PBEsol run on ordered Na0.5Li0.5NbS2 (#164) finished: calculated energy band gap = 0.59 eV
r²SCAN+rVV10 run on MgTeMoO6 (P21212), +3% biaxial strain in the (001) plane, other dimensions held finished: calculated smallest direct gap = 3.436 eV
LDA run on B1 cadmium monoxide finished: V/N = 12.5 Å^3/atom; vs observed: volume = 12.94 Å³/atom (diffraction)
HSE06 run on chalcopyrite cadmium germanium diphosphide, +4.5% (001) biaxial strain finished: lattice parameter a = 6.021 Å, lattice parameter c = 10.25 Å, D_calc = 4.416 g/cm3, average nearest-neighbor distance ⟨d_NN⟩ = 2.422 Å, smallest first-neighbour distance of cadmium = 2.630 Å, largest Cd–ligand distance in the first coordination shell = 2.630 Å; vs observed: unstrained CdGeP2 (I-42d): a = 5.741, c = 10.775 Å, density = 4.66 g/cm³ (298 K, X-ray)
PBEsol run on CePt2Zn3 (#191), -2% (0001) biaxial strain finished: strain component in the direction normal to (0001) = 1.940 %
r²SCANh run on disilicon hexabromide (#148) finished: calculated energy band gap = 5.36 eV
v2-sregTM run on ordered Ir2Si0.5Ge0.5 (#31), [100]–[001] shear strain: +3.6% finished: density of states within about 0.4 eV of the Fermi energy = 0.508 states/eV per atom
TM run on fct iron platinum finished: V/N = 13.5 Å^3/atom; vs observed: volume = 13.70 Å³/atom (diffraction)
PBEsol run on TaMoFe4 (#164), +2.4% (0001) biaxial strain (remark: doubtful) finished: strain component in the direction normal to (0001) = -1.582 %
PET-MAD-S 1.6 (machine-learned potential) run on ordered Zn2PCl0.5I0.5 (#166) (remark: without LO-TO splitting) finished: highest Γ-point phonon frequency = 235 cm⁻¹
MACE-MPA-0 (machine-learned potential) run on Li6PO5I (#216), +3% (001) biaxial strain finished: V/N = 12.6 Å^3/atom
r2SCAN run on Os3Si (#225) finished: D_calc = 17.99 g/cm3, average nearest-neighbor distance ⟨d_NN⟩ = 2.618 Å, lattice parameter a = 6.047 Å, mean distance between the osmium site and the 8 closest atoms = 2.618 Å
SCAN run on CdMoN2 (#186) finished: density of states within about 0.2 eV of the Fermi energy = 0.144 states/eV per atom
rVV10 run on SnTiMoSe6 (#156), at the lattice parameters of SnZrMoSe6 (remark: doubtful) finished: total magnetic moment per atom = 0.01 μB per atom
vdW-DF-C09 run on Hf3Zr3PtSb2 (#189) (remark: doubtful: it includes the strain energy of another functional's geometry) finished: formation energy per atom = -0.73 eV/atom
r²SCAN+rVV10 run on layered perovskite Sr2MoO4 (#139) finished: density of states within about 0.2 eV of the Fermi energy = 0.336 states/eV per atom
PET-MAD-S 1.6+D3(BJ) (machine-learned potential) run on CI3F (#62) finished: shear modulus (VRH average) = 4.32 GPa, modulus of elasticity (Hill average) = 11.28 GPa, isotropic Poisson ratio (VRH) = 0.307
r2SCAN run on ordered Sc0.25Ga0.5Al0.25N (#6), [100]–[010] shear strain: +6.75% finished: average nearest-neighbor distance ⟨d_NN⟩ = 1.929 Å, smallest first-neighbour distance of scandium = 2.021 Å, largest Sc–ligand distance in the first coordination shell = 2.142 Å
HSE06 run on ordered Ba0.25Sr0.5Ca0.25MgCoGa2 (#139) finished: V/N = 20.5 Å^3/atom
HSE06 run on MnCo2Pd (P3m1) finished: calculated energy band gap = 0.00 eV
rVV10 run on Sb2Se2Te (#160) finished: formation energy per atom = -0.22 eV/atom
r²SCAN+D3(BJ) run on C10H2Cl2O2S2 (P21/c), at 6 GPa (remark: without LO-TO splitting) finished: highest Γ-point phonon frequency = 3305 cm⁻¹
PBEsol run on MgGeAl2In2O8 (#8) finished: formation energy per atom = -2.13 eV/atom
SCAN run on Al4B3P7 (#44) finished: effective mass of electrons = 0.36 m_0
SevenNet-l3i5 (machine-learned potential) run on CuAuSn8 (#21), -0.8% (010) biaxial strain finished: V/N = 25.3 Å^3/atom
HSE06 run on CeWO4 (#15) (remark: doubtful: it includes the strain energy of another functional's geometry) finished: formation energy per atom = -2.81 eV/atom
r2SCAN run on Cu3In2Sn (#38) finished: density of states within about 0.2 eV of the Fermi energy = 0.349 states/eV per atom
SevenNet-l3i5 (machine-learned potential) run on CaAgF4 (#140) finished: V/N = 14.4 Å^3/atom
r2SCAN run on KGaGeO4 (#82), I-4-type order, 33% pairs of dissimilar atoms finished: formation energy per atom = -1.95 eV/atom
mBEEF run on Ba3Sn2O7 (Cmmm) finished: effective mass of electrons = 0.33 m_0
PBEsol run on CsPdAu3C6N6 (#149) (remark: doubtful: the average over energy may be far from the value at the Fermi level itself, and can even change the other way) finished: density of states within about 0.4 eV of the Fermi energy = 0.327 states/eV per atom
PBEsol run on Hf3ZrCN2 (R3m), +4.5% uniaxial strain along [11-20] finished: V/N = 13.7 Å^3/atom